Simulation summary

compound, space group, system, theory, volume per atom [Å³/atom], measured
nickel disulfide (NiS₂), Pbca, nonmagnetic calculation, r²SCAN+rVV10, 16, NiS2 (Pa-3): volume = 15.33 Å³/atom (diffraction)
ZnGaAlAs₂S, P3m1, -, r2SCAN, 22, -
Mn₂CoSi₃, P3, -, r2SCAN, 11, -
PtHfIrO6, P42nm, -, r2SCAN, 11, -
lithium bismuthate (LiBiO₃), R-3, -, r2SCAN, 12, -
BCN, Cm, -, r²SCAN+rVV10, 9, -
YMg₃N₃, Pnma, -, r2SCAN, 13, -
Cd3Cr9S16, P63mc, -, r2SCAN, 19, -
Mn₂Rh₂S₅, P-4m2, -, r²SCAN+rVV10, 18, -
TaNb₂O₈, P-1, -, r2SCAN, 13, -
MgBe₈P₆, P2/c, -, r2SCAN, 14, -
Ta₂O₂N, P2₁/m, nonmagnetic calculation, r2SCAN, 12, -
Cu2Pd3Se4, P21/c, -, r2SCAN, 18, -
FeCrTe5, P21/c, -, r²SCAN+rVV10, 26, -
Pd₅C₃Bi, P-3m1, -, r2SCAN, 15, -
V₈B, Cmcm, -, r2SCAN, 12, -
YVCo₃, Pmmn, -, r2SCAN, 15, -
CsBaLaIrO₆, F-43m, -, r2SCAN, 16, -
PbMnZrO₅, P3m1, -, r²SCAN+U+rVV10, 12, -
NiPdF₄, Pnc2, -, r²SCAN+U, 12, -
Ta₂Se₅, P2₁/m, -, r²SCAN+rVV10, 22, -
YCuNiS₄, P2/m, -, r²SCAN+rVV10, 19, -
manganese(II) fluoride (MnF₂), Fd-3m, -, HSE06, 32, MnF2 (P42/mnm): volume = 13.10 Å³/atom (diffraction)
CdMn₂UO₆, R3, -, r²SCAN+U, 13, -